Simulation summary

According to B3LYP, terbium orthophosphate (TbPO₄) (I4₁/amd, no. 141) (remark: without LO-TO splitting) has a top zone-centre optical mode of 1043 cm-1. Experiment gives it a highest zone-centre phonon of 1049 cm⁻¹ (zircon, single crystal, 298 K, highest Raman-active mode, B1g internal; 11 of 12 expected Raman modes observed, polarized Raman).

At the RPBE level, barium manganese trioxide (BaMnO₃) (P6₃mc, no. 186) shows an E_form of -2.16 eV/atom.

According to OFR2, thallium mercury selenide (Tl₂Hg₃Se₄) (C2/c, no. 15) has a volume of 27.7 A^3/atom. In experiments on Tl2Hg3Se4 (C2/c), the volume is 27.26 Å³/atom (293 K, diffraction).

According to r2SCAN0, stibiocolumbite (NbSbO₄) has a clamped-ion dielectric permittivity ε(∞) of 4.93.

According to G0W0 from r2SCAN, orthorhombic YFeO3 (Pnma) (on the r2SCAN+U structure) has a calculated energy gap of 2.93 eV. In the lab, it shows a band gap of 2.58 eV.

At the HSE06 level, Ba₃Tb₂P₄S₁₆ (Pbcn, no. 60) (r2SCAN-optimized structure) (remark: 4f levels left out) shows a calculated energy gap of 3.39 eV.

At the PET-OMat, harmonic, on a structure that the potential relaxed and DFT didn't level, KYbW (KYbW₂O₈) (C2/c, no. 15) (remark: without LO-TO splitting) shows a top zone-centre optical mode of 889 cm-1.

According to r2SCAN0, iodine chloride (ICl) (P2₁/c, no. 14) has an E_form of -0.16 eV/atom. As measured, ICl (P21/c) has a formation enthalpy of -35 kJ/mol (monoclinic).

According to rVV10, 1T-chromium ditelluride has a longitudinal acoustic velocity (vL) of 3.11 km/s, a transverse sound velocity vt of 1.61 km/s and a Debye temperature (ΘD) of 176 K.

According to revPBE+D3, Sr2CuO2Cl2 (I4/mmm) has a volume of 17.5 A^3/atom. When it is measured, the volume is 17.63 Å³/atom (diffraction).

According to r2SCAN, high-temperature Ru₂Ge₃ has a volume of 15.3 A^3/atom. Measurements on it find a volume of 14.76 Å³/atom (diffraction).

According to vdW-DF-cx, potassium tin sulfide (K₂Sn₂S₅) (C2/c, no. 15) has an E_form of -0.82 eV/atom.

At the r2SCAN level, CaZn2 (Imma) shows a B0 of 50 GPa.

According to r2SCAN+D3, hexagonal phosphorus(V) oxide has an E_form of -2.08 eV/atom. In the lab, it shows a formation enthalpy of -3009.9 kJ/mol (H (hexagonal)).

According to vdW-DF2, Hg₃AsS₄Cl (P6₃mc, no. 186) has a volume of 27.9 A^3/atom.

At the rev-vdW-DF2 level, orthorhombic diruthenium trisilicide shows a volume of 13.9 A^3/atom. When it is measured, the volume is 13.45 Å³/atom (diffraction).

According to vdW-DF3-opt2, 2H-tin(IV) sulfide (P-3m1, no. 164) has a volume of 22.8 A^3/atom.

According to vdW-DF2, CsCl-type TiFe has an aggregate shear modulus of 87.7 GPa, a Young's modulus of a randomly oriented polycrystal of 225 GPa, a Poisson's ratio (polycrystalline average) of 0.284, a second-order elastic constant C11 of 344 GPa, a second-order elastic constant C12 of 89.5 GPa and a second-order elastic constant C13 of 89.5 GPa. When TiFe (Pm-3m) is measured, the C11 is 310 GPa (B2 (CsCl type), ultrasonic resonance and velocity) and the C12 is 86 GPa (B2 (CsCl type), ultrasonic resonance and velocity).

According to r2SCANh, bismuthinite (bismuth trisulfide) (Pnma, no. 62) (remark: without LO-TO splitting) has a top zone-centre optical mode of 313 cm-1.

According to optB88-vdW, intermetallic LuNi (Pnma, no. 62) has an a-axis length of 6.853 angstrom, a unit-cell parameter b of 4.074 angstrom and a lattice parameter c of 5.305 angstrom.

According to SCAN, intermetallic CaBi₂ (Cmcm, no. 63) has a volume of 30.4 A^3/atom. As measured, CaBi2 (Cmcm) has a volume of 30.82 Å³/atom (diffraction).

According to PBEsol, PbFe12O19 (P63/mmc) has an a-axis length of 5.581 angstrom and a lattice parameter c of 21.910 angstrom. In experiments on PbFe12O19 (P63/mmc), a = 5.9, c = 23.09 Å (magnetoplumbite, 298 K).

According to PBEsol, alpha-tricadmium diphosphide has a volume of 23.1 A^3/atom. When Cd3P2 (Pn-3m) is measured, the volume is 22.25 Å³/atom (diffraction).

According to PBEsol, tetragonal tungsten silicide has a volume of 13.4 A^3/atom. Experiment gives it a volume of 13.48 Å³/atom (diffraction).

At the SCAN level, bütschliite K₂Ca(CO₃)₂ shows an a-axis length of 5.366 angstrom and a lattice parameter c of 17.870 angstrom. Experiment gives K2Ca(CO3)2 (R-3m) a = 5.38, c = 18.12 Å (bütschliite).

At the LC-ωPBE level, SbTeI (C2/m) (on the r2SCAN+rVV10 structure) shows a calculated minimum vertical gap between the valence and conduction bands of 5.57 eV.

At the PBE+D3 level, pyrite FeS2 (Pa-3) shows an εs of 26.5. In the lab, it shows a static permittivity of 26.31 (infrared reflectivity oscillator fit).

At the r2SCAN+D3 level, copper(II) oxysulfate (Cu₂O(SO₄)) (C2/m, no. 12) shows a volume of 11.7 A^3/atom. Measurements on it find a volume of 11.94 Å³/atom (diffraction).

According to PBE0, Hg₃AsS₄Br (P6₃mc, no. 186) has an E_form of -0.30 eV/atom.

According to BLYP, B1 lithium hydride (remark: of the electrons alone, at long wavelengths) has a real part of the refractive index of 1.98 and an optical birefringence of 0.000. Measurements on it find a refractive index of 1.9 (prism indices at 436-589 nm extrapolated to infinite wavelength).

According to vdW-DF-cx, intermetallic ScAu₂ (I4/mmm, no. 139) has a volume of 17.9 A^3/atom.

At the r2SCAN level, corundum-type Mg₄Ta₂O₉ shows a clamped-ion dielectric permittivity ε(∞) of 3.54.